Simulation summary

1. CsCuHg5As4Se12 (I-4): HSE06 calculated least direct gap 1.92 eV, calculated band gap with spin-orbit coupling 1.91 eV
2. ScSe2 (C2/m): HSE06 calculated least direct gap 1.70 eV
3. CeHfSbO6 (P312): HSE06 calculated least direct gap 3.08 eV, calculated band gap with spin-orbit coupling 3.04 eV, density 6.98 g/cm³, energy above competing phases 26 meV/atom
4. CaAlTiN3 (Cc): PBEsol calculated least direct gap 2.75 eV
5. Mg4P6N12Te (P1): HSE06 calculated least direct gap 4.62 eV
6. Ca2PbGeTe4 (Pm): HSE06 calculated least direct gap 1.42 eV
7. K2Cr3Hf4Si3O24 (C2): HSE06 calculated least direct gap 2.89 eV
8. Mg3Ga3N5 (P2/m): HSE06 calculated least direct gap 2.37 eV, calculated band gap with spin-orbit coupling 2.37 eV, density 4.51 g/cm³, energy above competing phases 38 meV/atom
9. KTeO3 (Fm-3m): HSE06 calculated least direct gap 2.06 eV
10. Ti3Po2O10 (P-4m2): HSE06 calculated least direct gap 2.80 eV, calculated band gap with spin-orbit coupling 1.90 eV, density 6.96 g/cm³, energy above competing phases 212 meV/atom
11. SmFeO3 (R3c): r²SCAN+U (remark: 4f levels left out) calculated least direct gap 2.81 eV, calculated band gap with spin-orbit coupling 2.80 eV [expt.: SmFeO3 (Pnma): optical gap = 2.06 eV]
12. Ba2SbO2(AsO4) (Cc): HSE06 calculated least direct gap 3.68 eV, calculated band gap with spin-orbit coupling 3.66 eV, density 4.71 g/cm³, energy above competing phases 50 meV/atom
13. BeTi2O5 (Cmcm): r2SCAN calculated least direct gap 2.99 eV
14. (ClF4)(BF4) (Amm2): HSE06 calculated least direct gap 4.35 eV
15. ordered CdTe0.5S0.5 (I-42d): HSE06 calculated least direct gap 1.59 eV
16. ordered Cd0.5Zn0.5Sb2 (P41): HSE06 calculated least direct gap 1.17 eV
17. CdZnS2 (Pna21): HSE06+D3 calculated least direct gap 2.79 eV, density 4.63 g/cm³, energy above competing phases 4 meV/atom
18. K2B2S5 (Pnma): HSE06 calculated least direct gap 4.03 eV, density 1.78 g/cm³, energy above competing phases 3 meV/atom
19. Ta2O3Cl3 (Amm2): HSE06 calculated least direct gap 1.96 eV, density 3.86 g/cm³
20. palmierite-type Ba3Nb2O8 (R-3m): HSE06 calculated least direct gap 6.22 eV
21. BePt3S4 (P42/mmc): r2SCAN calculated least direct gap 1.02 eV
22. BiSbTeSe2 (R3m): HSE06 calculated least direct gap 1.18 eV [expt.: BiSbTeSe2 (alloy, R-3m): band gap = 0.16 eV (300 K, onset of infrared transmittance)]
23. Nd6WO12 (R-3): HSE06 (remark: 4f levels left out) calculated least direct gap 4.46 eV
24. Ru2ZrSi (Fm-3m): r2SCAN calculated least direct gap 0.49 eV